As measured, RbBr (Fm-3m) has an electronic permittivity of 2.34 (square of refractive index).
Task: estimate the r²SCAN+rVV10 result for rock-salt RbBr (space group Fm-3m).
Answer: electronic contribution to the dielectric constant 2.46

In the lab, Ag7AsS6 (P213) shows a = 10.475 Å (diffraction).
Task: estimate the BLYP result for argyrodite-type Ag7AsS6 (remark: it relaxed far from the starting structure).
Answer: lattice parameter a 11.790 angstrom

Q: What does LAK give for BiCdO2Cl (space group P21/m, No. 11) (on the r2SCAN+rVV10 structure)?
A: The theoretical energy band gap is 3.6 eV.

Task: estimate the r2SCAN result for double perovskite Ca2InNbO6.
Answer: E_f -2.9 eV atom⁻¹

Q: What does revPBE give for Tl2Cu2SnS4 (space group Ibam, No. 72)?
A: The theoretical minimum direct energy gap is 0.67 eV.

When CsLu7S11 (Cmce) is measured, the volume is 25.13 Å³/atom (293 K, diffraction).
Task: estimate the r2SCAN result for CsLu7S11 (space group Cmce, No. 64).
Answer: average volume per atom 25 Å³ per atom

In the lab, BaTiSi3O9 (P-6c2) shows a volume of 13.31 Å³/atom (diffraction).
Q: What does vdW-DF-cx give for BaTiSi3O9 (space group P-6c2, No. 188)?
A: The average volume per atom is 13 Å³ per atom.

Q: What does r2SCAN give for BaMgF4 (space group Cmc21, No. 36)?
A: The electronic contribution to the dielectric constant is 2.23.

Q: What does LDA give for MnSn2 (space group I4/mcm, No. 140)?
A: The net magnetic moment μ is 0.6 Bohr magnetons per atom.

Measurements on Bi6Cu3S10I (Pnma) find a = 17.476, b = 4.008, c = 27.391 Å (296 K, diffraction, on the paper's own axes).
Task: estimate the RPBE result for Bi6Cu3S10I (space group Pnma).
Answer: lattice parameter a 18.164 angstrom, lattice parameter b 4.084 angstrom and lattice constant c 28.095 angstrom

In experiments on Sn2S3 (Pnma), the formation enthalpy is -263.6 kJ/mol (orthorhombic, 298 K).
Task: estimate the HSE06 result for ottemannite Sn2S3 (space group Pnma, No. 62).
Answer: E_f -0.4 eV atom⁻¹

Experimentally, Gd3Ga5O12 (Ia-3d) has a = 12.383 Å (cubic, single crystal).
Q: What does LDA give for gadolinium gallium garnet (Gd3Ga5O12)?
A: The lattice parameter a is 12.220 angstrom.

In the lab, SnTe (Fm-3m) shows a C44 of 9.69 GPa (298 K).
Task: estimate the HSEsol result for cubic SnTe.
Answer: elastic stiffness c33 142 GPa, elastic stiffness c44 18.3 GPa and elastic stiffness c66 18.3 GPa

As measured, Ba2YTaO6 (Fm-3m) has a band gap of 4.6 eV (powder, diffuse reflectance).
Q: What does HSE06+D3 give for cubic Ba2YTaO6?
A: The theoretical energy band gap is 5.0 eV.

Experiment gives YTiO3 (Pnma) a band gap of 1.0 eV (orthorhombic perovskite, Mott gap).
Task: estimate the HSEsol result for perovskite YTiO3 (space group Pnma, No. 62).
Answer: theoretical minimum direct energy gap 1.98 eV

Measurements on Li2BeF4 (R-3) find a = 13.29, c = 8.91 Å (diffraction).
Q: What does PBEsol give for Li2BeF4 (space group R-3)?
A: The lattice parameter a is 13.348 angstrom and the lattice constant c is 8.921 angstrom.